{"formula": "Au2Ga2SSe3", "sg": "C2", "xc": "PET-OMat-S (machine-learned potential)", "cell volume per atom [Å³ per atom]": 25.0}
{"formula": "HfZr2S2Se2Te2", "sg": "No. 8", "xc": "HSE06+D3(BJ)", "cell volume per atom [Å³ per atom]": 24.8}
{"formula": "MoVS2Se2", "sg": "No. 156", "case": "3 GPa", "xc": "r2SCAN+D3(BJ)", "cell volume per atom [Å³ per atom]": 17.9}
{"formula": "CoC2N2S2", "sg": "C2/m", "xc": "r2SCAN+rVV10", "cell volume per atom [Å³ per atom]": 16.1, "expt.": "volume = 16.72 Å³/atom (300 K, diffraction)"}